mixed-valence perovskite AuBr3Cs, on the r2SCAN+rVV10 structure by HSE06 hybrid DFT → calculated band gap 0.73 eV; vs experiment: optical gap 1.6 eV (distorted perovskite, optical reflectivity)
ilmenite-type nickel titanate by BLYP → calculated band gap 1.29 eV
delta-molybdenum mononitride (P63mc, hexagonal) by optB88-vdW → calculated band gap 0.00 eV; vs experiment: band gap 0 eV (hexagonal, ordered, a metal, no gap)
monoclinic Cs2Ge3S8Zn (P21/c, monoclinic), on the r2SCAN+rVV10 structure by HISS (remark: it relaxed far from the starting structure) → calculated band gap 3.66 eV; vs experiment: Cs2Ge3S8Zn (phase not stated): band gap 3.32 eV
monoclinic CuGa3K2Se6 (C2/c, monoclinic) by r2SCAN+D4 → calculated band gap 1.67 eV
pyrochlore neodymium zirconate by PBE0 (remark: 4f levels left out) → calculated band gap 5.94 eV
Cr3Si (Pm-3n) by HSE06+D3 → calculated band gap 0.00 eV; vs experiment: band gap 0 eV (A15, metallic, no gap)
orthorhombic CdCsSe3Y (Cmcm, orthorhombic) by r2SCAN0 → calculated band gap 4.12 eV; vs experiment: optical gap 2.54 eV (for light along the 11.1 Å axis, at an unstated temperature, by optical absorption, on a single crystal)
tetragonal CsPb2Br5 (I4/mcm), on the r2SCAN+rVV10 structure by evGW0 → calculated band gap 4.96 eV; vs experiment: optical gap 3.4 eV (tetragonal layered, single crystal, UV-vis absorption)
cubic magnesium chromite (Fd-3m, cubic) by PBE0 → calculated band gap 5.54 eV; vs experiment: MgCr2O4 (Fd-3m): optical gap 1.95 eV (nanostructure, diffuse reflectance)
monoclinic CoLi3MnNiO6 (C2, monoclinic) by r2SCAN0 → calculated band gap 4.68 eV
chalcopyrite zinc silicon phosphide by r2SCANh → calculated band gap 2.04 eV; vs experiment: band gap 2.07 eV (experimental pseudodirect gap quoted from Landolt-Börnstein)
monoclinic GeIn2Na2S6 (Cc, monoclinic) by rVV10 → calculated band gap 1.90 eV; vs experiment: band gap 3.17 eV (powder, 298 K, UV-vis diffuse reflectance)
rhombohedral silver tantalate (R3c, rhombohedral) by HSE06 hybrid DFT → calculated band gap 3.52 eV
rocksalt barium oxide, on the r2SCAN structure by QSGW → calculated band gap 5.37 eV; vs experiment: band gap 4.2 eV (single crystal)
orthorhombic CdCs2Se8Sn3 (P212121, orthorhombic) by BEEF-vdW → calculated band gap 1.30 eV; vs experiment: band gap 2.16 eV (orthorhombic)
rhombohedral thallium arsenic selenide (R3m, rhombohedral), on the r2SCAN+rVV10 structure by HSE06 hybrid DFT → calculated band gap 1.03 eV; vs experiment: band gap 1.3 eV
monoclinic zinc phosphorus trisulfide (C2/m, monoclinic), on the r2SCAN+rVV10 structure by QSGW with the vertex → calculated band gap 3.66 eV; vs experiment: band gap 3.4 eV
tetragonal lanthanum oxytelluride (I4/mmm, tetragonal), on the r2SCAN structure by G0W0 from r2SCAN → calculated band gap 3.35 eV
rocksalt potassium fluoride, on the r2SCAN structure by evGW0 → calculated band gap 11.23 eV; vs experiment: band gap 10.7 eV (rocksalt)
PbVO3Cl (Pnma) by vdW-DF2 → calculated band gap 2.11 eV; vs experiment: band gap 2.25 eV (powder, diffuse reflectance)
PbCrO4 (P21/c), on the r2SCAN structure by r2SCAN0 → calculated band gap 3.74 eV; vs experiment: band gap 2.3 eV (monazite, monoclinic P21/n, optical absorption)
orthorhombic perovskite samarium orthoferrite by r2SCAN+D3 (remark: 4f levels left out) → calculated band gap 1.65 eV; vs experiment: optical gap 2.06 eV
cubic barium hexaboride (Pm-3m, cubic), on the r2SCAN structure by HSE06 hybrid DFT → calculated band gap 0.40 eV